DFT results

compound & symmetry & system & theory & result & experiment \\
\hline
FeLiN & P6$_3$mc & uniaxial strain ∥ [0001]: -1.5% & PBEsol & cell parameter a 2.938 Å; lattice parameter c 8.290 Å; ρ 4.115 g/cm3; mean NN distance 1.914 Å; distance from iron to the closest atom in its first coordination shell 1.760 Å; longest Fe bond length in the first coordination shell 1.760 Å & - \\
cubic perovskite SrNbO3 & Pm-3m & +2.4% uniaxial strain along [111] & PBEsol & cell parameter a 4.028 Å; ρ 5.810 g/cm3; mean NN distance 2.175 Å; distance from oxygen to the closest atom in its first coordination shell 2.014 Å; longest O bond length in the first coordination shell 2.014 Å; average strain perpendicular to the loading direction -0.855 % & unstrained SrNbO3 (cubic perovskite, Pm-3m): a = 4.02 Å \\
SnSc$_3$B & Pm-3m & P = 6 GPa & r²SCAN & cell parameter a 4.560 Å; ρ 4.631 g/cm3; mean NN distance 2.469 Å & SnSc3B (Pm-3m) at ambient pressure: a = 4.571 Å (diffraction) \\
PbCaSe$_2$ & R-3m & - & PBEsol & cell parameter a 4.233 Å; lattice parameter c 20.98 Å; ρ 6.201 g/cm3; mean NN distance 2.979 Å & - \\